diamond cubic Si (space group Fd-3m), (001) surface, 9.5 Å film, hydrogen-capped by PBEsol -> IP 5.05 eV
Hg₂AsI (space group R3m) by LDA -> electronic density of states near the Fermi level (within about 0.2 eV) 0.099 states/eV per atom
SnCuO₂ (tin copper oxide) (space group P4mm) by LDA (remark: doubtful: it relaxed to a cell whose proportions differ from the given one's by over 8%) -> ΔHf -1.00 eV/atom
Ga2Al3As4Sb (space group Cm), Cd substituting for Ga (site 1 of 2), 1 in 6 by revPBE (remark: doubtful: it includes the strain energy of another functional's geometry) -> energy of substitution 0.83 eV
3R-MoSSe (space group R3m) by LDA -> theoretical band-gap energy 0.60 eV [experimental value: MoSSe (P3m1): optical gap 1.68 eV (film, 1 layer, photoluminescence)]
Mg4SnGeSi2N8 (space group P1) by RPBE+D3 -> theoretical band-gap energy 2.89 eV
BN, thin (110)-oriented layer, ~9 Å thick by PBEsol -> EA 4.49 eV
Ru2PtNi (space group P3m1) by LDA -> electronic density of states near the Fermi level (within about 0.2 eV) 1.269 states/eV per atom, mean magnitude of the group velocity on the Fermi surface 3.194 10⁵ m/s
GaAlAsP (space group I2₁2₁2₁) by PW91 -> average volume per atom 22.3 Å3/atom
Y₃Sc₄N₇ (yttrium scandium nitride) (space group R3m), substitutional carbon impurity at the nitrogen site (C_N) (site 4 of 7), x_C = 4.76% by PBE -> cell length a 3.323 Å, lattice parameter c 56.92 Å, mean dopant–neighbour distance over the 6 closest atoms 2.379 Å, volume change per atom 0.532 %
La-Sc compound LaSc₇ (space group P6̄m2) by PBEsol (remark: doubtful: the cell and its end members may not have kept one structure) -> mixing energy relative to Sc and La in the P63/mmc structure 37.76 meV per atom
Cd2TiSnO6 (space group R3) by MACE-MPA-0 (machine-learned potential) -> ΔHf -1.98 eV/atom